| Compound | Space group | System | Method | Remark | Result | expt. |
|---|---|---|---|---|---|---|
| ScZnAlO4 | R3m, no. 160 | (0001)-plane biaxial strain: +1.5% | DFT (LDA) | doubtful | hole mass (harmonic mean over directions) 1.624 m_e | - |
| Ni2SSe | P4mm, no. 99 | - | PBE+D3(BJ) | - | density 5.759 g/cm³; mean distance to the nearest neighbour 2.233 Å; lattice constant a 3.740 Å; lattice constant c 4.708 Å; mean distance from the Ni site to its 8 nearest neighbours 2.456 Å | - |
| HfZr3O8 | P-4m2, no. 115 | - | rSCAN | - | volume 11.2 Å³/atom | - |
| Sc3SnC | Pm-3m, no. 221 | - | DFT-PBE | - | formation energy -0.85 eV/atom | - |
| GeZr2NbO8 | P-4m2, no. 115 | - | DFT-PBE | - | formation energy -2.57 eV/atom | - |
| SnPbSi4Ge6 | Pm | - | optB88-vdW | - | density of states within about 0.4 eV of the Fermi level 0.061 states/eV per atom | - |
| TaAs | P-6m2 | +1.5% biaxial strain in the (0001) plane | PET-MAD-S 1.6 (machine-learned potential) | without LO-TO splitting | highest zone-center phonon frequency 248 cm-1 | unstrained TaAs (non-centrosymmetric body-centred tetragonal, I41md): highest zone-centre phonon 260.9 cm⁻¹ (single crystal, 300 K, polarized Raman scattering) |
| InAl2SbAs2 | Imm2, no. 44 | - | DFT-PBEsol | - | volume 26.5 Å³/atom | - |